Within PBEsol+SOC, a Fe-on-Co substitution (3-fold site) in AgCo (#164) (with 25% iron) is found to have a density of states within about 0.4 eV of the Fermi level of 0.998 states/eV per atom, a net spin moment of the cell of 7.893 μB, a largest spin moment on one atom of 2.699 μB and a largest orbital moment on one atom, in size of 0.117 μB. Within PBEsol, Cu6LaNi6 (#12) is found to have a density of states within about 0.4 eV of the Fermi level of 0.841 states/eV per atom. A neutral Pd vacancy in Cu2La5Pd (#69) (32-atom host supercell) was studied in r²SCAN, where its density of states within about 0.4 eV of the Fermi level equals 1.194 states/eV per atom. Fe3Ge (Pm-3m) was studied in SOGGA, where its density of states within about 0.4 eV of the Fermi level equals 0.954 states/eV per atom and its largest spin moment on one atom equals 2.222 μB. In experiments on it, the ordered moment is 2.2 μB (for Fe, magnetization and Mossbauer spectroscopy). Within r²SCAN, an Ir-on-Y substitution in AlB2-type B2Y (1-in-8 replacement) is found to have a density of states within about 0.4 eV of the Fermi level of 0.203 states/eV per atom. Within LDA, a Te-on-P substitution (6-fold site) in Mo2P3 (#187) (1-in-21 replacement) is found to have a density of states within about 0.4 eV of the Fermi level of 0.291 states/eV per atom. Within TM, a Cr-on-Al substitution in Al2NiO4 (#141) (1-in-8 replacement) is found to have a density of states within about 0.4 eV of the Fermi level of 0.400 states/eV per atom, a spin polarisation near the Fermi level of -94.33 %, a net spin moment of the cell of 11 μB and a largest spin moment on one atom of 2.803 μB. Within r²SCAN, BePb3S4 (P-43m) is found to have a density of states within about 0.4 eV of the Fermi level of 0.110 states/eV per atom. Within SOGGA, a neutral Y vacancy (site 1 of 2) in GeTe2Y3 (#71) (30-atom host supercell) is found to have a density of states within about 0.4 eV of the Fermi level of 0.244 states/eV per atom. Within OFR2, a neutral Pt vacancy (next to 5 Mg and 3 Zr) in Mg2Pt3Zr (#164) (36-atom host supercell) is found to have a density of states within about 0.4 eV of the Fermi level of 0.481 states/eV per atom. Within WC, CoMn3Mo2 (#166) is found to have a density of states within about 0.4 eV of the Fermi level of 1.191 states/eV per atom. A Pb-on-Ga substitution in CaGa2Rh3 (#191) (1-in-12 replacement) was studied in PBEsol, where its density of states within about 0.4 eV of the Fermi level equals 0.596 states/eV per atom. Within HSE06, an Y-on-Sr substitution in IrSrZn2 (#160) (1-in-8 replacement) is found to have a density of states within about 0.4 eV of the Fermi level of 0.376 states/eV per atom. Within BEEF-vdW, As4CaY2Zr (#10) is found to have a density of states within about 0.4 eV of the Fermi level of 0.176 states/eV per atom. Within HSE06, a Mn-on-Fe substitution in cubic perovskite BaFeO3 (1-in-7 replacement) (remark: doubtful: the cells may differ in a second way, such as a distortion that only some of them made, so their differences needn't come from the stated change) is found to have a density of states within about 0.4 eV of the Fermi level of 0.010 states/eV per atom and a largest spin moment on one atom of 3.401 μB. A Ge-on-Si substitution (5-fold site) in OsSi3Th (#107) (with 16.7% germanium) was studied in LDA, where its density of states within about 0.4 eV of the Fermi level equals 0.387 states/eV per atom. Within HISS, Mo3Nb5 (#123) is found to have a density of states within about 0.4 eV of the Fermi level of 0.769 states/eV per atom. Within r²SCAN, a Sn-on-Zn substitution in Hg2LaZn (#225) (1-in-8 replacement) is found to have a density of states within about 0.4 eV of the Fermi level of 0.423 states/eV per atom. Within r²SCAN, a neutral vanadium vacancy (15-fold site) in P3V5 (#193) (32-atom host supercell) is found to have a density of states within about 0.4 eV of the Fermi level of 0.804 states/eV per atom. Within r²SCAN+SOC, BaBi4In (#216) is found to have a density of states within about 0.4 eV of the Fermi level of 0.436 states/eV per atom. Within r²SCAN, a 2D form of InSbTe2 (remark: doubtful) is found to have a density of states within about 0.4 eV of the Fermi level of 0.288 states/eV per atom. Ir4CuAl3 (Fmmm) was studied in r²SCAN (remark: doubtful), where its density of states within about 0.4 eV of the Fermi level equals 0.360 states/eV per atom. Within PBEsol, N substituting for C (next to 3 Hf and 3 Ti) in Hf3TiC2S2 (P3m1) (1 in 8) is found to have a density of states within about 0.4 eV of the Fermi level of 0.255 states/eV per atom. Within HSEsol, neutral Ta on the Zn site in MoTa2Zn (#123) (32-atom host supercell) is found to have a density of states within about 0.4 eV of the Fermi level of 0.415 states/eV per atom.